Formula	Space group	System	Theory	Remark	Result	measured
Mg3Al2S6	R3	-	AK13	-	one-third of the trace of the high-frequency dielectric tensor 3.421; directionally averaged long-wavelength refractive index 1.850; n_e − n_o 0.005	-
Na2CrO4	R-3	+1% biaxial strain in the (0001) plane, other dimensions held	GGA-PBEsol	-	one-third of the trace of the high-frequency dielectric tensor 2.613; directionally averaged long-wavelength refractive index 1.617; n_e − n_o 0.001	unstrained Na2CrO4 (Cmcm): refractive index 1.788 (powder, at 589 nm, greatest principal value, grain immersion in white light)
wurtzite CdS	P63mc	-2% biaxial strain in the (10-10) plane	GGA-PBEsol	doubtful	one-third of the trace of the high-frequency dielectric tensor 6.269; directionally averaged long-wavelength refractive index 2.504	unstrained CdS (P63mc): refractive index 2.5 (visible spectrum); unstrained CdS (wurtzite, P63mc): electronic permittivity 5.2 (averaged)
KInI3	R3	-	GGA-PBEsol	doubtful	one-third of the trace of the high-frequency dielectric tensor 8.192; directionally averaged long-wavelength refractive index 2.862	-